Calculated properties

Task: estimate the LDA result for B2 VRu in No. 221 (+3% equibiaxial strain in (110)).
Answer: theoretical Eg 0.00 eV
In the lab, unstrained VRu (CsCl type, Pm-3m) shows a band gap of 0 eV (a metal, no gap).

Q: What does rev-vdW-DF2 give for Bi2Te2SeS in P-1?
A: The cell volume per atom is 32.0 Å³ per atom.

Q: What does LDA+SOC give for Ga2AlAsSe2S in No. 8?
A: The average electron effective mass is 0.10 m_e.

Q: What does optB88-vdW give for TiWCu2Ge4 in No. 99?
A: The density of states N(E) averaged over approximately EF ± 0.2 eV is 0.320 states/eV per atom.

Task: estimate the r2SCAN result for LaYMo2N6 in Pm (+2.4% uniaxial strain along [001]) (remark: without LO-TO splitting).
Answer: ω_max(Γ) 941 cm-1

Task: estimate the SevenNet-l3i5 (machine-learned potential) result for YScCd in No. 107.
Answer: frequency of the lowest Γ-point optical mode (negative values denote imaginary frequencies) 74.13 cm-1

Task: estimate the HSEsol result for RuCu2Ag in No. 216.
Answer: frequency of the lowest Γ-point optical mode (negative values denote imaginary frequencies) 146.6 cm-1

Q: What does vdW-DF-C09 give for Sr3Fe2O5 in Immm?
A: The density of states N(E) averaged over approximately EF ± 0.2 eV is 0.553 states/eV per atom, the spin polarization near the Fermi level is -57.81 % and the largest atomic spin magnetic moment is 2.818 μB.
When it is measured, the ordered moment is 2.76 μB (for Fe, at 1.4 K, by neutron diffraction, on a powder).

Q: What does rVV10 give for ordered SnS0.25Se1.75 in No. 156 (remark: doubtful: the gap is so narrow that the bands may be inverted)?
A: The average electron effective mass is 0.26 m_e.

Task: estimate the evGW@r2SCAN result for Y2PbSnO6 in R-3.
Answer: theoretical Eg 4.79 eV

Task: estimate the HSE06 result for SnSi2 in Imma (-1.5% biaxial strain in the (001) plane).
Answer: density of states N(E) averaged over approximately EF ± 0.2 eV 0.056 states/eV per atom

Task: estimate the PBEsol result for CsLi2BiBr6 in No. 148.
Answer: theoretical smallest direct gap 3.387 eV

Task: estimate the HSE06 result for Mg5ZnS2Te4 in P3m1 (-1.2% biaxial strain in the (0001) plane).
Answer: strain perpendicular to the (0001) plane 0.841 %

Q: What does MACE-MPA-0 (machine-learned potential) give for PbHg4Se2Te3 in No. 160 (remark: without LO-TO splitting)?
A: The ω_max(Γ) is 143 cm-1.

Q: What does LDA give for NbIr2Cu in No. 123?
A: The cell volume per atom is 13.9 Å³ per atom.

Q: What does TM give for MnNi7 in No. 225 (-0.75% equibiaxial strain in (001))?
A: The theoretical Eg is 0.00 eV.

Task: estimate the TM result for YSc3O8 in No. 8 (remark: doubtful: it includes the strain energy of another functional's geometry).
Answer: formation enthalpy -3.01 eV atom⁻¹

Task: estimate the PBEsol result for ScInAl2N4 in No. 166 (pressure: 2.5 GPa).
Answer: theoretical smallest direct gap 2.302 eV

Task: estimate the HSE06 result for BaMgGe in No. 129.
Answer: density of states N(E) averaged over approximately EF ± 0.4 eV 0.082 states/eV per atom

Task: estimate the LDA result for trigonal BaSi2 (pressure: 6 GPa).
Answer: theoretical Eg 0.00 eV
Experiment gives BaSi2 (Pnma) at ambient pressure a band gap of 1.24 eV (diffuse reflectance).

Task: estimate the rMS-RPBEl result for Y3In in No. 123.
Answer: formation enthalpy -0.29 eV atom⁻¹

Task: estimate the PBEsol result for CuHg2BS4 in No. 82 (remark: doubtful: the gap is so narrow that the bands may be inverted).
Answer: average electron effective mass 0.07 m_e

Q: What does HSE06 give for MgAlGaSnAs4 in I-4 (at 2 GPa) (remark: without LO-TO splitting)?
A: The ω_max(Γ) is 350 cm-1.

Q: What does MACE-MPA-0 (machine-learned potential) give for Ti3Mg5 in Pmmm?
A: The cell volume per atom is 20.0 Å³ per atom.

Q: What does HSE12s give for ZrPdCuSn in No. 216?
A: The density of states N(E) averaged over approximately EF ± 0.2 eV is 0.302 states/eV per atom, the mean Fermi speed is 7.632 10⁵ m/s, the VRH shear modulus G is 39.30 GPa, the E_VRH is 107.9 GPa, the C11 is 162.4 GPa and the C12 is 130.3 GPa.

Task: estimate the SevenNet-l3i5 (machine-learned potential) result for Li5PS in No. 123 (remark: without LO-TO splitting).
Answer: ω_max(Γ) 456 cm-1

Q: What does PBEsol+SOC give for CaFeOS in No. 4?
A: The total magnetic moment per atom is 0.00 μ_B/atom.

Task: estimate the PBEsol result for Mg6AlIn in P4/mmm.
Answer: frequency of the lowest Γ-point optical mode (negative values denote imaginary frequencies) 88.46 cm-1

Task: estimate the r2SCAN result for K2TeO4 in No. 139.
Answer: directionally averaged hole effective mass (harmonic mean) 2.207 m_e

Q: What does HISS give for permingeatite (Cu3SbSe4) (remark: doubtful)?
A: The theoretical smallest direct gap is 0.259 eV.
When it is measured, the band gap is 0.31 eV (298 K).

Q: What does PBEsol+SOC give for TaW2Mo2 in I4/mmm?
A: The theoretical Eg is 0.00 eV.

Task: estimate the HSE06+D3(BJ) result for ordered CaI1.25Cl0.75 in No. 8.
Answer: cell volume per atom 34.4 Å³ per atom